First-principles data

[DFT-r2SCAN] CuAlSSe (space group I-42d), random solid solution: volume = 19.9 Å³ per atom
[DFT-r2SCAN] Co8 Rh1 S8 (space group Fm-3m): volume = 14.0 Å³ per atom
[r2SCAN+rVV10] (Bi0.9375As0.0625)2S3 (space group Pnma), random solid solution: volume = 25.0 Å³ per atom
[r2SCAN+rVV10] Br1 O1 Tl1 (space group Pmmn): volume = 22.9 Å³ per atom
[DFT-r2SCAN] CoAl0.733Zr0.267 (space group Pm-3m), random solid solution: volume = 12.8 Å³ per atom
[DFT-r2SCAN] Co1 S8 Ti4 (space group C2/m): volume = 17.7 Å³ per atom
[r2SCAN+rVV10] α-Bi2O2(SeO3): volume = 15.7 Å³ per atom [measured: volume 15.91 Å³/atom (293 K, diffraction)]
[DFT-r2SCAN] CuGa0.75B0.25Se2 (space group I-42d), random alloy: volume = 20.5 Å³ per atom
[DFT-r2SCAN] ordered Hf0.75Zr0.25N (space group P63/mmc): volume = 11.7 Å³ per atom
[r2SCAN+rVV10] Ge(Se0.75S0.25)2 (space group Fdd2), random solid solution: volume = 28.2 Å³ per atom
[r2SCAN+U] O7 Ti2 V2 (space group C2/m): volume = 12.1 Å³ per atom
[r2SCAN+U] Mo0.5Mn0.5O2 (space group P42/mnm), random alloy: volume = 10.8 Å³ per atom